Calculated properties

## Rh₆NdGe₄ (#187), at 4 GPa
r2SCAN results
reflectance at 589 nm: 52.85 %
n(589 nm): 3.398
extinction coefficient k at 589 nm: 3.079
n(193 nm): 1.833
extinction coefficient k at 193 nm: 1.980

## V₃B₄ (#71), [001] axis strained uniaxially by -3%
r2SCAN results
cell volume per atom: 8.3 Å3/atom
measured: unstrained V3B4 (Immm): volume = 8.52 Å³/atom (diffraction)

## Ni₂Co₄WMo (#65), -2.4% (010) biaxial strain
MACE-MPA-0 (machine-learned potential) results
strain energy per atom: 22.20 meV per atom
mean in-plane stress σ∥ (positive = tensile): -13.42 GPa

## C₈H₈I₄ (#14), [010] axis strained uniaxially by +1%
r2SCAN+D3(BJ) results
first-shell I bond distance (max.): 2.113 Å

## Zn₂HgMgSe₂S₂ (#8)
HSE06 results
B0: 59 GPa

## FeKO₆Br (#149), at 5 GPa
MACE-MPA-0 (machine-learned potential) results
cell volume per atom: 14.1 Å3/atom

## NiCr₅Nb₆ (#71), [001] axis strained uniaxially by -2.4%
PBEsol results
mean density of states in a window of roughly ±0.4 eV centred on EF: 0.940 states/eV per atom
strain energy per atom: 3.850 meV per atom
axial stress under uniaxial loading (tensile positive): -3.827 GPa

## YCu4Al2 (I4/mmm), -1.2% biaxial strain in the (001) plane
r2SCAN results
mean density of states in a window of roughly ±0.2 eV centred on EF: 0.356 states/eV per atom
strain energy per atom: 4.160 meV per atom
mean in-plane stress σ∥ (positive = tensile): -3.688 GPa

## C₆H₁₄O₅ (#5), at 3 GPa
rVV10 results
remark: doubtful
conduction-band effective mass: 3.29 mₑ

## AlCo₇Nb₃Ti (#160)
PET-OMat-S (machine-learned potential) results
cell volume per atom: 12.9 Å3/atom

## Si2H2Cl4 (P21/c)
r2SCAN+rVV10 results
softest optical mode frequency at q = 0 (negative if unstable): 32.45 1/cm

## Co₄TaSc₃ (#123)
MACE-MPA-0 (machine-learned potential) results
remark: without LO-TO splitting
highest optical phonon frequency at Γ: 259 1/cm